Calculated properties

## WGe2 [I4/mmm]
MACE-MPA-0 (machine-learned potential) results
volume: 15 Å³/atom

## RePtS2Se2 [Cm]
optB88-vdW results
density of states within about 0.2 eV of the Fermi energy: 0.651 states/eV per atom

## Ag2CuSn2 [C2/m], on the lattice of Ag2CuAl2
SOGGA results
density of states within about 0.2 eV of the Fermi energy: 0.288 states/eV per atom

## HgSnS2 [Amm2]
RPA@r²SCAN results
enthalpy of formation: -0.2 eV atom⁻¹

## YLuCu2Si2 [P-6m2], in the unit cell of LuScCu2Si2
r²SCAN results
density of states within about 0.4 eV of the Fermi energy: 0.320 states/eV per atom

## MgPbSn2Te4 [Imma], Imma site ordering, fraction of unlike pairs = 46%
GAM results
volume: 35 Å³/atom

## MnFePtCo [Imm2]
GGA-PBEsol results
total magnetic moment per atom: 0.0 μB per atom

## SnSe2 (tin diselenide) [P2_1/c]
rev-vdW-DF2 results
enthalpy of formation: -0.3 eV atom⁻¹
experiment: SnSe2 (P-3m1): formation enthalpy = -120 kJ/mol (298 K, thermochemical tables)

## AuBF5 [P4/n]
r²SCAN+D3(BJ) results
enthalpy of formation: -2.1 eV atom⁻¹

## ZrGeO4 [R-3m], on the lattice of ZrHfO4
optB86b-vdW results
calculated band gap: 1.1 eV

## rocksalt indium nitride [Fm-3m], in the unit cell of HfN
r²SCAN results
calculated lowest direct bandgap: 2.298 eV
experiment: unstrained InN (wurtzite, P63mc): band gap = 0.7 eV (298 K, approximate)

## RaSrCaFeS6 [F-43m], spins alternating (001) planes
HSE03 results
total magnetic moment per atom: 0.0 μB per atom